We ran r²SCAN on tetragonal SrRhTl6 (space group #123) and found that its calculated band gap Eg is 0.0 eV.
When tetragonal Zr2TaCN2 (space group #139) is calculated with GGA-PBEsol, the PBEsol (∂P/∂T)_V at 300 K is 5.23 MPa/K and the absolute value of the mean linear thermal expansion coefficient at 300 K (PBEsol) is 6.3 ppm/°C.
When SbTeI (space group Pnma) is calculated with r2SCAN+rVV10 with independent particles and HSE06's gap, the independent-particle electronic dielectric constant is 12.03, the difference in optical absorption threshold between polarizations is 0.23 eV, the theoretical maximum solar cell efficiency for a film 500 nm thick is 23.9 % and the α(589 nm) is 12.86 per μm.
When orthorhombic Rb2BaBeI6 (space group #36) is calculated with r²SCAN, the heat of formation is -1.5 eV/atom.
We ran r²SCAN on tetragonal KAlF4 (space group #127) and found that its optical permittivity ε_opt is 1.95.
We ran GGA-PBE on tetragonal Zr2SiSb3 (space group #115) and found that its calculated density is 7.13 g/cm³, its decomposition energy (negative if stable) is 26 meV per atom, its cohesion energy is 4.74 eV/atom and its DOS at the Fermi level is 0.31 per eV per atom.
When orthorhombic LuNiGa4 (space group #63) is calculated with r²SCAN, the calculated density is 8.71 g/cm³, the decomposition energy (negative if stable) is -2 meV per atom, the cohesion energy is 3.90 eV/atom and the DOS at the Fermi level is 0.27 per eV per atom.
When orthorhombic Rh2GaAs (space group #26) is calculated with r²SCAN, the calculated density is 9.52 g/cm³, the cohesion energy is 4.73 eV/atom and the DOS at the Fermi level is 0.47 per eV per atom.
We ran r²SCAN on InGaSe2S (space group Cc) and found that its heat of formation is -0.7 eV/atom.
We ran PET-MAD, by classical dynamics at 300 K on orthorhombic ordered Rb0.75Na0.25Ge (space group #63) (temperature: 800) and found that its coefficient of linear thermal expansion (CLTE) at 300 K from MD simulations using a universal machine-learning potential is 42.3 ppm/°C.
When hexagonal Nb2V3Ga (space group #194) is calculated with r²SCAN, the transport spin polarization (negative if minority spins dominate) is 0.0 %, the ħω_p (minimum over directions) is 3.46 eV, the ħω_p (largest principal component) is 3.55 eV, the resistivity × mean free path (ρλ) is 11.4 10⁻¹⁶ Ω m², the product of bulk resistivity and mean free path along the most favourable axis is 11.1 10⁻¹⁶ Ω m² and the ρλ figure of merit along the least favorable axis is 12.3 10⁻¹⁶ Ω m².
We ran r²SCAN on hexagonal Tb2NiAsP (space group #194) and found that its mean atomic volume is 20 Å3/atom.
We ran r²SCAN on orthorhombic TaCoB2 (space group #62) and found that its transport spin polarization (negative if minority spins dominate) is 0.0 %, its ħω_p (minimum over directions) is 1.82 eV, its ħω_p (largest principal component) is 2.01 eV, its resistivity × mean free path (ρλ) is 30.8 10⁻¹⁶ Ω m², its product of bulk resistivity and mean free path along the most favourable axis is 28.2 10⁻¹⁶ Ω m² and its ρλ figure of merit along the least favorable axis is 35.9 10⁻¹⁶ Ω m².
As measured, LiLuF4 (I41/a) has a thermal conductivity of 6 W/(m K) (scheelite, 300 K). When scheelite LiLuF4 is calculated with Boltzmann equation in r2SCAN, the avg. lattice thermal conductivity (LTC) at 300 K with the r2SCAN meta-GGA is 5.33 W/m-K.
When monoclinic AlSeCl (space group #11) is calculated with HSE, the calculated band gap Eg is 4.2 eV.
We ran r²SCAN on Li2GeTeO6 (space group R3) and found that its net magnetization is 0.0 μ_B/atom.
We ran HSE on rhombohedral K3TbCl6 (space group #146) (remark: 4f levels left out) and found that its calculated band gap Eg is 6.8 eV.
We ran GGA-PBEsol on orthorhombic Sr2InN (space group #63) and found that its calculated density is 5.01 g/cm³ and its DOS at the Fermi level is 0.40 per eV per atom.
We ran r2SCAN+rVV10 on monoclinic AuSc2GeTe5 (space group #10) and found that its total (electronic + ionic) dielectric constant is 43.
When tetragonal Sc2Ru (space group #139) is calculated with GGA-PBEsol, the net magnetization is 0.0 μ_B/atom.
When Cs2TeBr6 (Fm-3m) is measured, the optical gap is 2.2 eV (optical). We ran HSE on vacancy-ordered double perovskite Cs2TeBr6 (space group #225) and found that its calculated band gap Eg is 2.5 eV.
When orthorhombic Pa3Co4Ni2Ga5 (space group #71) is calculated with r²SCAN, the mean atomic volume is 15 Å3/atom.
We ran r²SCAN on tetragonal Nb3SnH2 (space group #131) and found that its heat of formation is -0.3 eV/atom.
Experimentally, ZnGeAs2 (I-42d) has a hole mass of 0.4 m_e (chalcopyrite). When chalcopyrite ZnGeAs2 (space group #122) is calculated with r2SCAN+rVV10, the conduction-band density of states effective mass is 0.05 m_0, the electron effective mass in the lightest direction is 0.05 m_0, the m*e along the heaviest axis is 0.06 m_0, the interband spacing to the next-higher band at the electron band edge is 0.75 eV, the hole density-of-states effective mass is 0.41 m_0 and the mh* along the lightest direction is 0.26 m_0.